Calculated properties

monoclinic IrInS4 (P2/m, #10)
functional: DFT-r2SCAN
formation enthalpy: -0.52 eV/atom

tetragonal Ir5GaAl4 (P4/mmm, #123)
functional: optB86b-vdW
calculated band gap Eg: 0.00 eV

monoclinic Fe3CoPd4 (C2/m, #12)
functional: DFT-PBEsol
lattice constant a: 8.322 angstrom
cell parameter along the b axis: 3.748 angstrom
cell parameter along the c axis: 7.502 angstrom
crystal density: 10.37 g/cm^3
mean NN distance: 2.625 angstrom
β (conventional cell): 116.8 °

orthorhombic Li2AgTaSe2S2 (Fmm2, #42)
functional: DFT (LDA)
electron effective mass m*: 0.49 m_0

orthorhombic TaNbRu3 (Cmcm, #63)
functional: DFT-r2SCAN
lattice constant a: 4.490 angstrom
cell parameter along the b axis: 15.53 angstrom
cell parameter along the c axis: 4.492 angstrom
crystal density: 12.24 g/cm^3
mean NN distance: 2.621 angstrom

monoclinic BiAs7S12 (Pm, #6), +0.8% (010) biaxial strain
functional: DFT (LDA)
calculated band gap Eg: 0.80 eV

orthorhombic Li2BiSbS2Cl4 (Amm2, #38)
functional: HSE06+D3
calculated band gap Eg: 2.80 eV

monoclinic Cr3FeCo4 (P2/m, #10)
functional: SG4
calculated band gap Eg: 0.00 eV

tetragonal PtNiAl2 (P4/mmm, #123), ordered P4/mmm structure with 67% unlike-atom pairs
functional: RPA@r2SCAN
energy relative to the ordered Fm-3m structure: 43.34 meV/atom

orthorhombic Pb2Hg3SeTe4 (Immm, #71)
functional: DFT-r2SCAN
crystal density: 8.894 g/cm^3
mean NN distance: 3.013 angstrom
lattice constant a: 4.319 angstrom
cell parameter along the b axis: 6.404 angstrom
cell parameter along the c axis: 21.68 angstrom
average distance from the Hg site to its 6 nearest neighbors: 3.091 angstrom

orthorhombic Ta5WCo6 (Immm, #71)
functional: DFT-HSE06
calculated band gap Eg: 0.00 eV

monoclinic SiIBr2 (C2/m, #12)
functional: GLLB-SC
harmonic mean of the directional hole effective masses: 1.941 m_0

rhombohedral Ge4Si3C (R3m, #160), +3% (11-20) biaxial strain
functional: DFT-PBEsol
calculated band gap Eg: 0.00 eV

tetragonal Hf2MnCdC (P4/mmm, #123)
functional: HSE12s
calculated band gap Eg: 0.00 eV

monoclinic Mg2TlAl2 (P2/m, #10)
functional: DFT-PBEsol
remark: doubtful
DOS near EF (about ±0.2 eV): 0.355 states/eV per atom

Pb2FeMoO6 (P4/mmm)
functional: DFT-HSE06
remark: doubtful
calculated band gap Eg: 0.00 eV

rhombohedral In5NP2As2 (R3m, #160)
functional: DFT (LDA)
average volume per atom: 23.9 Å3/atom

Pt8SeS7 (P1), +1.6% uniaxial strain along [010], other dimensions held
functional: DFT-HSE06
mean NN distance: 2.331 angstrom
minimum distance from S to its nearest neighbors: 2.306 angstrom
d_max from S to its first coordination shell: 2.388 angstrom

B2 strontium oxide, at 10 gigapascals
functional: r2SCANh
calculated band gap Eg: 4.09 eV
measured: SrO (Fm-3m) at ambient pressure: band gap = 5.7 eV

hexagonal SnMg2F6 (P-62m, #189), +1% [0001] uniaxial strain
functional: PET-OMat-S (machine-learned potential)
E_strain: 0.345 meV/atom
uniaxial normal stress (compression negative): 0.782 GPa

CoAl2 (I4/mmm)
functional: DFT-r2SCAN
remark: doubtful: a missing or small moment may come from starting with too little spin, or none
crystal density: 4.986 g/cm^3
mean NN distance: 2.480 angstrom
lattice constant a: 3.009 angstrom
cell parameter along the c axis: 8.308 angstrom
average distance from the Co site to its 14 nearest neighbors: 2.688 angstrom

tetragonal Mn2CuIn3 (P4/mmm, #123)
functional: SOGGA
magnetic moment: 1.00 μB per atom

orthorhombic Al2PAs (Pmn2_1, #31), -2.4% [010] uniaxial strain
functional: evGW0@r2SCAN
calculated band gap Eg: 2.38 eV

hexagonal Ti5Al3C (P6_3/mcm, #193), fixed Zr5Al3C cell
functional: DFT-r2SCAN
DOS near EF (about ±0.4 eV): 0.952 states/eV per atom